GGA-PBEsol predicts that EuCuBi in P63/mmc has an E_form of -0.55 eV atom⁻¹. GGA-PBEsol predicts that CuGeO3 in P2_1/c (-1.5% biaxial strain parallel to (001)) has an electronic density of states near the Fermi level (within about 0.4 eV) of 0.435 states/eV per atom, an E_strained − E_unstrained of 3.807 meV atom⁻¹ and a mean biaxial stress (tension positive) of -3.660 GPa. MACE-MPA-0 (machine-learned potential) predicts that Sr2In6Sn in P-3m1 has a lowest Γ-point phonon frequency excluding acoustic modes (imaginary reported as negative) of 12.23 1/cm. AM05 gives CaPt2AlSn in P4/nmm a calculated band gap of 0.00 eV. HSE gives AgPdAu2In in P3m1 (lattice parameters set to CoPdAu2In values) a calculated band gap of 0.00 eV. PBEsol+DMFT predicts that YLuFe2In4 in Amm2 has a highest long-lived on-site d-electron moment in the paramagnetic (PM) phase of 1.911 μB, a largest instantaneous d-shell moment m_inst of 2.351 μB and a quasiparticle mass renormalisation of 3.771. LC-ωPBE predicts that CTe2 in R-3c (at 1 GPa) has a calculated smallest valence-to-conduction band gap at the same k-point of 5.822 eV. GGA-PBEsol gives Ru3AgCu4 in P2/m (lattice parameters set to Co3AgCu4 values) an average nearest-neighbor distance of 2.478 angstrom and an average Ru-site bond length (12 nearest neighbors) of 2.564 angstrom. SevenNet-0 (machine-learned potential) gives SrFe2Se4 in I4/m (+0.8% biaxial strain in the (001) plane) an atomic volume of 24.1 Å³ per atom. GGA-PBEsol gives Cd5ZnS2Te4 in Cm (-1.5% biaxial strain parallel to (001)) a hole conductivity effective mass (directional harmonic mean) of 0.160 m0, an E_strained − E_unstrained of 3.842 meV atom⁻¹ and a mean biaxial stress (tension positive) of -1.265 GPa. GGA-PBEsol gives Ti5WPt4 in P4/mmm an electronic density of states near the Fermi level (within about 0.2 eV) of 1.078 states/eV per atom. HSE gives NbPtS3Se in P3m1 a calculated band gap of 0.00 eV. MACE-MPA-0 (machine-learned potential) predicts that Hf2ZrNi4P4 in I-42m has an E_form of -0.90 eV atom⁻¹. GW (G0W0 from r2SCAN) predicts that HfSi3C4 in P-43m (Imm2 order with 50% unlike pairs) has a median optical transition energy of 6.258 eV. GGA-PBEsol predicts that BiNbO4 in I4_1/amd has a CBM effective mass of 0.48 m0. PET-OMAD-S (machine-learned potential) predicts that Ag6AlIn3 in Cm has a lowest Γ-point phonon frequency excluding acoustic modes (imaginary reported as negative) of 53.77 1/cm. EAM (force field) gives L11 PtCu (+1.6% equibiaxial strain in (10-10), other strain components zero) an E_strained − E_unstrained of 8.179 meV atom⁻¹ and a mean biaxial stress (tension positive) of 6.211 GPa. LDA gives Mo3Rh in Pm-3n an electronic density of states near the Fermi level (within about 0.2 eV) of 1.291 states/eV per atom. SOGGA predicts that Hf2S in P6_3/mmc (applied [0001]–[11-20] shear of +2.25%) (remark: doubtful) has an electronic density of states near the Fermi level (within about 0.2 eV) of 0.445 states/eV per atom. SevenNet-l3i5+D3(BJ) (machine-learned potential) predicts that KAlZr2O6 in Pmmm has an atomic volume of 14.7 Å³ per atom. GAM gives GaAl3P4 in Pmm2 (-0.75% biaxial strain parallel to (100)) an atomic volume of 20.3 Å³ per atom. HSE predicts that Cs3Tl2GaO6 in C2/m (-0.75% biaxial strain parallel to (010)) (remark: doubtful) has a hole conductivity effective mass (directional harmonic mean) of 1.444 m0. LDA predicts that C15Bi2O15W3 in P-1 (under 1.5 GPa) (remark: doubtful: the cell isn't fully relaxed) has an atomic volume of 14.1 Å³ per atom. When C15Bi2O15W3 (P-1) at ambient pressure is measured, the volume is 17.61 Å³/atom (diffraction). HSE gives Zn2NiO3 in P-3m1 a total magnetic moment per atom of 0.33 Bohr magnetons per atom. GGA-PBEsol predicts that NiAs-type ZrTe in P63/mmc has an atomic volume of 23.2 Å³ per atom. In the lab, it shows a volume of 22.75 Å³/atom (diffraction). GGA-PBEsol gives Mo6SnPb in Pm-3 (+1.5% biaxial strain parallel to (001)) an electronic density of states near the Fermi level (within about 0.2 eV) of 0.600 states/eV per atom, an E_strained − E_unstrained of 9.706 meV atom⁻¹ and a mean biaxial stress (tension positive) of 6.183 GPa. SevenNet-l3i5 (machine-learned potential) gives Pd8Ag in I4/mmm a lowest Γ-point phonon frequency excluding acoustic modes (imaginary reported as negative) of 101.6 1/cm. PET-OMat-S (machine-learned potential) predicts that V6MnCo in Cmmm (+0.75% biaxial strain parallel to (010)) has an E_strained − E_unstrained of 1.543 meV atom⁻¹ and a mean biaxial stress (tension positive) of 2.642 GPa. r²SCAN gives B2Al2NP3 in P3m1 (under uniaxial strain of +1% in the [11-20] direction, other dimensions fixed) an E_strained − E_unstrained of 1.019 meV atom⁻¹ and a longitudinal stress in uniaxial tension (+) or compression (−) of 2.615 GPa. EAM (force field) predicts that AgAl5 in P-3m1 (remark: without LO-TO splitting) has a highest phonon wavenumber at q = 0 (without LO–TO splitting) of 298 1/cm. GGA-PBEsol predicts that Rh2Al2Sn in P-3m1 has a lowest Γ-point phonon frequency excluding acoustic modes (imaginary reported as negative) of 122.0 1/cm. WC predicts that Sn5C3Ge2 in P3m1 (remark: doubtful) has an electronic density of states near the Fermi level (within about 0.2 eV) of 0.170 states/eV per atom.